First-principles data

Al₂BAs₃ (space group I4̄m2); r2SCAN; calculated widest gap near the Fermi level 1.137 eV; calculated gap between filled and empty levels 1.137 eV
tetragonal PTO (space group P4mm), vanadium on the titanium site, V doping level: 12.5%; HSE06; calculated widest gap near the Fermi level 3.246 eV; calculated gap between filled and empty levels 3.246 eV; net spin moment of the cell 1 μB
cubic antiperovskite Ca₃GeO (space group Pm3̄m), silicon on the oxygen site, substitution level 1/8; HISS (remark: doubtful: the moment doesn't fit the electron count, so bands are partly filled on this k-mesh); calculated widest gap near the Fermi level 0.457 eV; calculated gap between filled and empty levels 0.000 eV; net spin moment of the cell 1.25 μB; largest spin moment on one atom 0.363 μB [measured: Ca3GeO (Imma): optical gap 0.8 eV (from a Tauc plot for a direct gap, at room temperature, by diffuse reflectance, on a pressed powder)]
Cd₃Hg₂ZnTe₆ (space group P1), neutral vacancy on the tellurium sublattice (site 1 of 6), 36 atoms per supercell; HSE06; calculated widest gap near the Fermi level 1.460 eV; calculated gap between filled and empty levels 1.460 eV
monoclinic aluminium niobate, indium on the niobium site, substitution level 1/6; HSE06; calculated widest gap near the Fermi level 2.475 eV; calculated gap between filled and empty levels 1.367 eV; net spin moment of the cell 2 μB; largest spin moment on one atom 0.894 μB
β-barium orthotitanate; HISS; calculated widest gap near the Fermi level 6.510 eV; calculated gap between filled and empty levels 6.510 eV
HgZnC₄N₄Se₄ (space group P1), neutral vacancy on the nitrogen sublattice, 28 atoms per supercell; HSE06; calculated widest gap near the Fermi level 1.754 eV; calculated gap between filled and empty levels 1.754 eV; net spin moment of the cell 1 μB; largest spin moment on one atom 0.432 μB
ScGa₂Al₃N₆ (space group P3m1), oxygen on the nitrogen site (site 4 of 6), substitution level 1/18; HSE06; calculated widest gap near the Fermi level 3.422 eV; calculated gap between filled and empty levels 0.000 eV
Al₄As₃Sb (space group I2₁2₁2₁), sulfur on the antimony site, substitution level 1/4; r2SCAN; calculated widest gap near the Fermi level 1.233 eV; calculated gap between filled and empty levels 0.000 eV
RbMg4Bi3 (space group P4/mmm), Na substituting for Rb, 1 in 4; DD-r2SCANH; calculated widest gap near the Fermi level 1.038 eV; calculated gap between filled and empty levels 1.038 eV
YSc4In3N8 (space group C2/m), C substituting for N (next to 2 In, 2 Sc and 2 Y), 1 in 16; HISS (remark: doubtful); calculated widest gap near the Fermi level 1.334 eV
Ca₂LaBiO₆ (space group R3̄), sulfur on the oxygen site, S doping level: 4.17%; HISS+SOC; calculated widest gap near the Fermi level 3.885 eV; calculated gap between filled and empty levels 3.885 eV
Pb4Sn3S7 (space group Imm2); PBEsol0; calculated widest gap near the Fermi level 0.740 eV; calculated gap between filled and empty levels 0.740 eV
potassium bismuth sulfide (KBiS₂) (space group P3̄m1), neutral vacancy on the bismuth sublattice, 36 atoms per supercell; DD-RSH-CAM; calculated widest gap near the Fermi level 1.544 eV; largest spin moment on one atom 0.144 μB [measured: undoped KBiS2 (R-3m): band gap 1.55 eV (powder, diffuse reflectance)]
sodalite-type tetracalcium trialuminate, phosphorus on the oxygen site (3-fold site), substitution level 1/26; PBEsol (remark: doubtful); calculated widest gap near the Fermi level 1.524 eV
Mo₂S₂SeTe (space group P6̄m2); HSE06+D3(BJ); calculated widest gap near the Fermi level 0.610 eV; calculated gap between filled and empty levels 0.610 eV